{"formula": "Sr2Ca2Mg2P2BiSb", "sg": "Cm", "xc": "r²SCAN", "volume [Å³ per atom]": 29}
{"formula": "InZr4AgC2", "sg": "No. 187", "xc": "HSE06", "volume [Å³ per atom]": 18}
{"formula": "Zn3HgSeTe3", "sg": "No. 25", "xc": "r²SCAN", "volume [Å³ per atom]": 29}
{"formula": "Ag2La2ON3", "sg": "Pm", "xc": "PBEsol", "volume [Å³ per atom]": 14}
{"formula": "AlNi2Mg", "sg": "No. 123", "case": "+2.25% uniaxial strain along [110]", "xc": "HSE06", "volume [Å³ per atom]": 13}
{"formula": "berndtite (tin disulfide)", "sg": "No. 164", "xc": "vdW-DF-C09", "volume [Å³ per atom]": 22}
{"formula": "Ni3Mg2As", "sg": "No. 166", "xc": "optB88-vdW", "volume [Å³ per atom]": 14}
{"formula": "monoclinic copper germanium sulfide", "sg": "No. 9", "case": "-0.75% biaxial strain in the (001) plane", "xc": "r2SCAN+D3(BJ)-ATM", "volume [Å³ per atom]": 18}
{"formula": "SnSrSe2", "sg": "No. 166", "xc": "PBEsol", "volume [Å³ per atom]": 29}
{"formula": "Zn2PBr", "sg": "I-42d", "case": "-1% uniaxial strain along [001]", "xc": "r²SCAN", "volume [Å³ per atom]": 23}
{"formula": "NiTiSi", "sg": "No. 12", "xc": "r²SCAN", "volume [Å³ per atom]": 13, "measured": "NiTiSi (Pnma): volume = 13.19 Å³/atom (diffraction)"}
{"formula": "CuIr2Y2", "sg": "No. 71", "case": "-1.5% uniaxial strain along [010]", "xc": "HSE06", "volume [Å³ per atom]": 19}
{"formula": "ZnRhV", "sg": "No. 129", "xc": "PET-MAD-S 1.6 (machine-learned potential)", "volume [Å³ per atom]": 13}
{"formula": "CaBaF2", "sg": "No. 12", "xc": "SG4", "volume [Å³ per atom]": 26}
{"formula": "ScAlPAs", "sg": "Cc", "xc": "PET-OMat-S (machine-learned potential)", "volume [Å³ per atom]": 25}
{"formula": "GaIr2Hf", "sg": "No. 139", "case": "-0.8% biaxial strain in the (001) plane", "xc": "HSE03+SOC", "volume [Å³ per atom]": 15}
{"formula": "IrRhZnAl", "sg": "F-43m", "case": "-2.4% biaxial strain in the (110) plane", "xc": "SevenNet-l3i5 (machine-learned potential)", "volume [Å³ per atom]": 13}
{"formula": "Al8HfZr3", "sg": "No. 156", "xc": "PBEsol", "volume [Å³ per atom]": 17}
{"formula": "WSnSrO6", "sg": "No. 149", "xc": "PBEsol", "volume [Å³ per atom]": 14}
{"formula": "Ga2ZnTe2Se2", "sg": "No. 5", "xc": "LDA", "volume [Å³ per atom]": 26}
{"formula": "AlGa2Ni2", "sg": "No. 164", "case": "+1% biaxial strain in the (0001) plane", "xc": "HSE06", "volume [Å³ per atom]": 14}
{"formula": "boron sulfide", "sg": "No. 36", "xc": "MACE-MPA-0 (machine-learned potential)", "volume [Å³ per atom]": 15, "measured": "B2S3 (P21/c): volume = 20.04 Å³/atom (diffraction)"}
{"formula": "silicon carbide", "sg": "No. 115", "xc": "r²SCAN", "volume [Å³ per atom]": 11, "measured": "SiC (R3m): volume = 10.36 Å³/atom (diffraction)"}
{"formula": "TlTi2", "sg": "No. 139", "xc": "HSE06", "volume [Å³ per atom]": 18}